Computed values

pyrite-type PtBi2 [Pa-3] | DFT-PBEsol (remark: without LO-TO splitting) | ω_max(Γ) 145 cm^-1
tetragonal HfTiN2 [P4/mmm] | DFT-PBEsol | average volume per atom 10.4 Å³ per atom
tetragonal PbTiO3 [P4mm], 8 GPa | DFT (LDA) | reciprocal of the direction-averaged inverse hole effective mass 0.412 m_e
galena (PbS), under biaxial strain of +1.5% in the (001) plane | PET-OMAD-S (machine-learned potential) | strain-induced change in total energy 4.982 meV per atom | average in-plane stress (tensile positive) 1.996 GPa
trigonal Zr2VN3 [P-3m1] | DFT-PBEsol (remark: doubtful; without LO-TO splitting) | ω_max(Γ) 564 cm^-1
hexagonal Cu3Sn [P63/mmc] | DFT-PBEsol | electron-phonon resistivity at 300 K 6.8 micro-ohm cm; vs observed: Cu3Sn (phase not stated): resistivity 8.93 μΩ cm (298 K)
cubic NaZn3 [Pm-3m] | PBE+D3(BJ) (remark: doubtful) | density of states N(E) averaged over approximately E_F ± 0.2 eV 0.319 states/eV per atom | Fermi velocity averaged over the Fermi surface 11.69 10⁵ m/s
rock salt MgS [Fm-3m], under biaxial strain of +2% in the (001) plane | GW (G₀W₀@PBE) | calculated lowest direct band-gap energy E_dir 4.971 eV
rock salt SrS [Fm-3m], (001) biaxial strain, ε_∥ = +1.5%, ε_⊥ = 0 | DFT-PBE (remark: doubtful) | effective mass of electrons 0.42 m_e
tetragonal Ta3HfC4 [I4/mmm] | PET-OMAD-S (machine-learned potential) | E_f -0.80 eV per atom
trigonal Ga2AlN3 [P3m1], under biaxial strain of +3% in the (0001) plane | DFT-r2SCAN | reciprocal of the direction-averaged inverse hole effective mass 0.491 m_e | strain-induced change in total energy 27.87 meV per atom | average in-plane stress (tensile positive) 12.96 GPa
D022 VAl3 | DFT (LDA) | average volume per atom 13.9 Å³ per atom
trigonal ZrSiC2 [P3m1], under biaxial strain of -3% in the (0001) plane | DFT-PBEsol | average volume per atom 12.8 Å³ per atom
B2 LaIn | WC | density of states N(E) averaged over approximately E_F ± 0.2 eV 0.602 states/eV per atom | Fermi velocity averaged over the Fermi surface 3.297 10⁵ m/s
cubic CdPb3 [Pm-3m] | DFT-PBEsol | average volume per atom 28.2 Å³ per atom
B1 BaTe, uniaxial strain ε = +1.5% along [110] | PBEsol on HSE06 bands+SOC (remark: doubtful) | directionally averaged electron mobility at 300 K 55.45 cm²/Vs | electron mobility parallel to the applied stress at 300 K 55.23 cm²/Vs | average electron mobility perpendicular to the stress at 300 K 55.56 cm²/Vs | hole mobility μ_h at 300 K (averaged over directions) 40.02 cm²/Vs | μ_p (∥ stress, 300 K) 36.15 cm²/Vs | mean transverse hole mobility μ_h (⊥ loading axis, T = 300 K) 41.95 cm²/Vs
cubic HfNiSi [F-43m] | PET-OMat-S (machine-learned potential) (remark: without LO-TO splitting) | ω_max(Γ) 306 cm^-1
rock salt HfC | PET-OMAD-S (machine-learned potential) | polycrystalline longitudinal sound velocity 5.841 km s⁻¹ | transverse elastic wave velocity in the polycrystal 3.520 km s⁻¹ | Debye temperature from elastic constants 502.8 K; vs observed: Debye temperature 549 K (calorimetric, per gram-atom basis, average or preferred value, low-temperature heat capacity)
AuGa2 [Fm-3m], -1.5% biaxial strain in the (001) plane | vdW-DF-C09 | calculated band gap 0.00 eV; vs observed: unstrained AuGa2 (CaF2 type, Fm-3m): band gap 0 eV (a metal, no gap)
cubic K2CaMgF6 [Fm-3m] | HSE06@PBE | calculated band gap 9.00 eV
argutite (GeO2) | HSE06@PBE | calculated lowest direct band-gap energy E_dir 3.412 eV; vs observed: band gap 4.68 eV (rutile, 10 K, optical absorption)
rock salt LaS, under biaxial strain of -1.6% in the (001) plane | PET-OMat-S (machine-learned potential) | average volume per atom 24.7 Å³ per atom; vs observed: unstrained LaS (Fm-3m): volume 24.24 Å³/atom (diffraction)
tetragonal WTa2Pt [P4/mmm] | PW91 | E_f -0.29 eV per atom
tetragonal MoRhAl2 [P4/mmm] | DFT-PBE | average volume per atom 14.5 Å³ per atom
α-MoB2 [P6/mmm], 5 GPa | DFT (LDA) (remark: without LO-TO splitting) | ω_max(Γ) 875 cm^-1
hexagonal TaNb2CN2 [P-6m2] | DFT-PBEsol | calculated band gap 0.00 eV
tetragonal VRuN [P4/nmm] | DFT (LDA) | average volume per atom 10.0 Å³ per atom
GaAlN2 [P4/mmm], +1.2% biaxial strain in the (001) plane | DFT-PBEsol | cell length a 2.961 Å | cell length c 4.101 Å | crystallographic density D_x 5.759 g/cm3 | average nearest-neighbour interatomic distance 2.050 Å | shortest Ga nearest-neighbour distance 2.050 Å | first-shell Ga bond distance (max.) 2.094 Å
antifluorite Na2Se, uniaxial strain ε = -3% along [001] | DFT-PBEsol | calculated band gap 2.00 eV
vacancy-ordered double perovskite Rb2PtCl6 | DFT-PBE (remark: doubtful: it includes the strain energy of another functional's geometry) | E_f -1.27 eV per atom; vs observed: formation enthalpy -1245.6 kJ/mol (298 K)
WHfN2 [P-6m2] | DFT-r2SCAN | single-crystal elastic constant C33 633.0 GPa | single-crystal elastic constant C44 193.9 GPa | Poisson's ratio (Voigt–Reuss–Hill average) 0.228 | polycrystalline longitudinal sound velocity 6.328 km s⁻¹ | transverse elastic wave velocity in the polycrystal 3.755 km s⁻¹ | Debye temperature from elastic constants 557.4 K
antifluorite Li2Se, uniaxial strain ε = -1.6% along [001] | DFT-r2SCAN | reciprocal of the direction-averaged inverse hole effective mass 0.604 m_e | strain-induced change in total energy 0.939 meV per atom | axial stress under uniaxial loading (tensile positive) -1.017 GPa